Calculated properties

Compound & Symmetry & System & Functional & Remark & Result & measured \\
\hline
MgTe & F-43m & - & PBE+D3 & - & cell volume per atom 33.9 A^3/atom & MgTe (P63mc): volume 33.00 Å³/atom (diffraction) \\
Sc2BSi2 & I4/mmm & - & DFT (PBEsol) & without LO-TO splitting & highest Γ-point phonon frequency 900 1/cm & - \\
alpha-elemental tin & - & - & DFT (PBEsol) & - & bulk modulus K 42 GPa & bulk modulus 42.6 GPa (α (diamond cubic)) \\
PbS (lead sulphide) & P6_3/mmc & - & DFT (PBEsol) & - & cell volume per atom 26.0 A^3/atom & PbS (Fm-3m): volume 25.91 Å³/atom (150 K, diffraction) \\
W2PdB2 & Immm & - & DFT (PBE) & - & cell volume per atom 11.5 A^3/atom & - \\
chalcopyrite CuAlS2 & I-42d & - & DFT (PBEsol) & - & crystallographic density Dx 3.552 g/cc; average nearest-neighbor distance ⟨dNN⟩ 2.269 Å; lattice parameter a 5.258 Å; c lattice constant 10.46 Å; average distance from the Al site to its 4 nearest neighbors 2.266 Å & density 3.45 g/cm³, a = 5.323, c = 10.44 Å (chalcopyrite, 298 K) \\
Al2AsSb & P-4m2 & ε_biax = +2% in the (001) plane, all other strains zero & DFT (PBEsol) & - & average nearest-neighbor distance ⟨dNN⟩ 2.567 Å; min. Al–1NN distance 2.536 Å; longest center-to-vertex distance in the Al coordination polyhedron 2.660 Å & - \\
B2 ScRu & Pm-3m & - & DFT (PBEsol) & - & cell volume per atom 15.9 A^3/atom & volume 16.43 Å³/atom (diffraction) \\
ZrTaB2 & P4/mmm & - & DFT (PBEsol) & - & crystallographic density Dx 9.443 g/cc; average nearest-neighbor distance ⟨dNN⟩ 2.346 Å; lattice parameter a 3.318 Å; c lattice constant 4.692 Å; average distance from the B site to its 6 nearest neighbors 2.346 Å & - \\
TiOs & Pm-3m & in the HfOs lattice & DFT (PBEsol) & - & average nearest-neighbor distance ⟨dNN⟩ 2.788 Å; average distance from the Ti site to its 8 nearest neighbors 2.788 Å & - \\
InP (indium(III) phosphide) & - & - & GW (G0W0@PBE) & - & theoretical Eg 1.20 eV & band gap 1.3 eV (sphalerite) \\
zinc-blende ZnSe & F-43m & -1% uniaxial strain along [111] & r2SCAN meta-GGA & - & strain energy Es 0.704 meV atom⁻¹; uniaxial stress (tension positive) -0.937 GPa & - \\
ZnO (zinc(II) oxide) & - & (0001) plane strained biaxially by +1.5% & DFT (PBEsol) & - & electron effective mass m* 0.14 m₀ & unstrained ZnO (P63mc): electron mass 0.28 m_e (density-of-states) \\
YGaN2 & P-4m2 & pressure: 2.5 GPa & HSE06 hybrid DFT & - & theoretical Eg 1.54 eV & - \\
TiWAlC & P-6m2 & - & LAK & - & near-Fermi-level density of states (DOS, window half-width ≈ 0.2 eV) 0.542 states/eV per atom & - \\
CdZn2SeTe2 & I-4m2 & - & PET-OMat-S+D3(BJ) (machine-learned potential) & - & ΔEf -0.43 eV atom⁻¹ & - \\
B2NP & P-4m2 & - & MS2 & - & mh* (harmonic average over directions) 0.306 m₀ & - \\
α-quartz SiO2 & P3121 & +2% biaxial strain in the (0001) plane & DFT (PBEsol) & - & cell volume per atom 13.4 A^3/atom & unstrained SiO2 (P3221): volume 12.58 Å³/atom (298 K, diffraction) \\
rock salt magnesium sulphide & Fm-3m & uniaxially strained by +3% along [001] & GW (G0W0@PBE) & - & theoretical lowest direct bandgap 4.983 eV & - \\
GaAlN2 & R3m & -0.8% biaxial strain in the (0001) plane & rev-vdW-DF2 & - & electron effective mass m* 0.23 m₀ & - \\
TiW3 & P4/mmm & - & DFT (PBEsol) & - & in-plane ρλ product 6.675 10⁻¹⁶ Ω m²; c-axis resistivity–mean free path product 7.478 10⁻¹⁶ Ω m² & - \\
Ta2CoNi & Pmmm & - & DFT (PBEsol) & - & crystallographic density Dx 14.48 g/cc; average nearest-neighbor distance ⟨dNN⟩ 2.658 Å; lattice parameter a 2.760 Å; lattice constant b 3.633 Å; c lattice constant 5.482 Å; average distance from the Ta site to its 12 nearest neighbors 2.691 Å & - \\
AlSb & F-43m & +4.5% biaxial strain in the (001) plane, other dimensions held & PBE+SOC & - & strain energy Es 38.28 meV atom⁻¹; mean in-plane stress σ∥ (positive = tensile) 4.112 GPa & - \\
β-sodium azide & - & uniaxially strained by +1% along [11-20] & DFT (PBEsol) & doubtful: the cell may not be fully relaxed & mh* (harmonic average over directions) 2.281 m₀; strain energy Es 0.027 meV atom⁻¹; uniaxial stress (tension positive) 0.228 GPa & - \\